First-principles data

DFT (LDA) run on WTiSeTe3 (P3m1), at 3 GPa finished: volume = 22 Å³ per atom
PET-OMAD-S (machine-learned potential) run on SnCd4SeTe4 (R3m) finished: volume = 27 Å³ per atom
PET-OMat-S+D3(BJ) (machine-learned potential) run on Ga2SeS (P-6m2), -0.5% (0001) biaxial strain finished: volume = 23 Å³ per atom
PET-OMAD-S (machine-learned potential) run on MoIr (P-3m1) finished: volume = 15 Å³ per atom [measured: MoIr (Pmma): volume 14.64 Å³/atom (diffraction)]
DFT-PBE run on CaGe (Cmcm) finished: volume = 25 Å³ per atom
DFT-r2SCAN run on W2GeSi3 (Pm), uniaxially strained by -3% along [001] finished: volume = 14 Å³ per atom
PET-MAD-S 1.6 (machine-learned potential) run on ZrMoCS (P-6m2), -0.5% biaxial strain in the (0001) plane finished: volume = 14 Å³ per atom
PET-MAD-S 1.6 (machine-learned potential) run on W2CoPt (Pmm2), at 2 GPa finished: volume = 14 Å³ per atom
optB88-vdW run on SnGe4C (C2) finished: volume = 22 Å³ per atom
SevenNet-l3i5 (machine-learned potential) run on Pb2SnNbO6 (P4/mmm) finished: volume = 14 Å³ per atom
DFT (LDA) run on PtAg (P63/mmc) finished: volume = 15 Å³ per atom
PET-MAD-S 1.6 (machine-learned potential) run on WMo2N3 (Cmc21), at 10 GPa finished: volume = 10 Å³ per atom
DFT-PBEsol run on Ru5NiGe3Si3 (Imm2), uniaxially strained by +1.6% along [010] finished: volume = 13 Å³ per atom
DFT (LDA) run on In (Pm-3m) finished: volume = 27 Å³ per atom [measured: In (I4/mmm): volume 26.14 Å³/atom (diffraction)]
rSCAN run on Ni3PdSi4 (Pm) finished: volume = 13 Å³ per atom
PBE+U run on Sr3NiIrO6 (R-3c) finished: volume = 14 Å³ per atom